Calculated properties

Q: What does r2SCAN give for cubic intermetallic Nb3Ag(111) [Pm-3n]?
A: The surface energy is 2.07 J/m^2.

Q: What does r2SCAN give for hexagonal Hf3PbB4 (hafnium lead boride) [P-6m2]?
A: The formation enthalpy is -0.82 eV per atom.

Task: estimate the r2SCAN result for trigonal Nb4Al4Si2C9 [P-3m1].
Answer: formation enthalpy -0.35 eV per atom

Task: estimate the r2SCAN result for the (0001) surface of Fe4CoGa2 [R-3m].
Answer: surface energy 1.65 J/m^2

Task: estimate the r2SCAN+rVV10 result for monoclinic CdSnAs2 (cadmium tin arsenide) [P2/m].
Answer: net magnetization 0.00 μ_B/atom

Task: estimate the r2SCAN result for hexagonal Ti4AlSnB3N [P-6m2].
Answer: net magnetization 0.00 μ_B/atom

Task: estimate the HSE06 result for rhombohedral NiMnO3 (nickel manganese oxide) [R3c].
Answer: theoretical E_g (direct) 2.23 eV, ρ 5.79 g/cm3 and decomposition energy ΔE_d (compound minus competing phases) 79 meV atom⁻¹
In the lab, NiMnO3 (rhombohedral, R-3) shows a band gap of 2.2 eV (nanostructure, UV-visible absorption).

Task: estimate the RPBE result for orthorhombic intermetallic Pd7PtIn2Al2(001) [Pmm2] (remark: on the PdIn side of (001), C next to Pd, O to In and Pd).
Answer: RPBE energy barrier for dissociative chemisorption of CO2(g) 1.97 eV, RPBE energy of CO2 fragments coadsorbed on neighboring sites 1.65 eV and transition-state energy E_TS for dissociative adsorption of CO2 with the RPBE functional 1.97 eV

Q: What does r2SCAN give for tetragonal AgZn6Al17O32 (silver zinc aluminum oxide) [P-42m]?
A: The formation enthalpy is -2.89 eV per atom.

Q: What does r2SCAN+rVV10 give for triclinic ordered CdGe0.25Si0.75Sb0.25As1.75 [P1]?
A: The net magnetization is 0.00 μ_B/atom.

Task: estimate the r2SCAN+rVV10 result for cubic ordered Cd0.5Zn0.5In2Se2S2(331) [F-43m] (remark: may be polar).
Answer: surface energy 0.66 J/m^2

Task: estimate the r2SCAN result for Ti2V2Mn3Co [R-3m].
Answer: cell volume per atom 13.7 Å^3/atom

Q: What does HSE06 with spin-orbit coupling where it matters, at 300 K give for tetragonal MgBeTe2 (magnesium beryllium telluride) [I-42d]?
A: The valence-band DOS effective mass m_d* from HSE06 is 0.65 m₀.

Q: What does r2SCAN+rVV10 give for a Cu interstitial in hexagonal Rb2Hf3Te7 (rubidium hafnium telluride) [P63/m]?
A: The V(host + one Cu atom) − V(host) is 0.6 Å3 and the net spin moment change of the simulation cell after inserting one copper atom is 0.00 Bohr magnetons.

Q: What does revTPSS give for Pd5Pb3 [C2/c]?
A: The net magnetization is 0.00 μ_B/atom.

Task: estimate the the study of adsorption in HSE06 (starting from r2SCAN's structures) result for the (110) surface of tetragonal AlTaO4 (aluminum tantalate) [I41md] (slab: large).
Answer: energy of adsorption of OH from the Heyd–Scuseria–Ernzerhof (HSE06) functional 1.56 eV